Calculated properties

## CdSnGa4O8 (F-43m)
PBEsol results
atomic volume: 12 Å^3/atom

## Sr3MgFe2O6 (P4/mmm)
r²SCAN+rVV10 results
D(E) averaged from about 0.4 eV below to about 0.4 eV above EF: 0.160 states/eV per atom
spin polarization ratio near the Fermi energy: -55.39 %
maximum atom-resolved spin moment: 3.234 Bohr magnetons

## FeSe, sheet
PBE results
remark: doubtful
wavenumber of the lowest-lying optical phonon at the Brillouin zone centre (negative if imaginary): 142.0 cm⁻¹

## ordered InP0.25As0.75 (I-42m)
PET-OMat-S (machine-learned potential) results
K0: 50 GPa

## ordered Hf0.5Zr0.5SiO4 (I-4m2), -2.4% uniaxial strain along [100], other dimensions held
PBEsol results
harmonic mean of the directional hole effective masses: 2.117 m0
energy relative to the unstrained structure: 9.282 meV atom⁻¹
axial stress under uniaxial loading (tensile positive): -11.29 GPa

## WMo2Si6 (C222), +2% uniaxial strain along [100], other dimensions held
PET-MAD-S 1.6 (machine-learned potential) results
wavenumber of the lowest-lying optical phonon at the Brillouin zone centre (negative if imaginary): 157.1 cm⁻¹

## PtPb4 (P4/nbm)
PBE results
atomic volume: 29 Å^3/atom
experiment: volume = 26.55 Å³/atom (diffraction)

## Sr2FeNiO6 (Fm-3m)
PBEsol results
atomic volume: 11 Å^3/atom